NaCaFe2Si4O12 in P1
functional: r2SCAN+U
cell volume per atom: 11.0 Å³/atom

ordered FeGa0.25Al0.75 in Pmmm, #47
functional: r2SCAN
cell volume per atom: 12.8 Å³/atom

Sc4AuCd3 in P4/mmm, #123
functional: r2SCAN
cell volume per atom: 21.2 Å³/atom

perovskite GdCrO3
functional: r2SCAN+U
cell volume per atom: 11.2 Å³/atom
experiment: volume = 11.13 Å³/atom (diffraction)

NaBeAsO4 in I-4, #82
functional: r2SCANh
cell volume per atom: 12.0 Å³/atom

CuAlSnSe4 in I-4, #82
functional: r2SCAN
cell volume per atom: 25.2 Å³/atom

Co3ZnN in Pm-3m, #221
functional: r2SCAN
cell volume per atom: 10.3 Å³/atom

K2C3O3N3H in Cmcm, #63
functional: r2SCAN
cell volume per atom: 12.4 Å³/atom
experiment: volume = 12.45 Å³/atom (293 K, diffraction)

layered LiCoO2, no spin
functional: r2SCAN
cell volume per atom: 7.9 Å³/atom
experiment: LiCoO2 (R-3m): volume = 8.04 Å³/atom (298 K, diffraction)

La2CuFeO6 in R-3
functional: r2SCAN
cell volume per atom: 11.7 Å³/atom

RbCu2S3 in Cmcm, #63
functional: r2SCANh
cell volume per atom: 21.9 Å³/atom

Y3NiSn2 in Pnma
functional: r2SCAN
cell volume per atom: 25.5 Å³/atom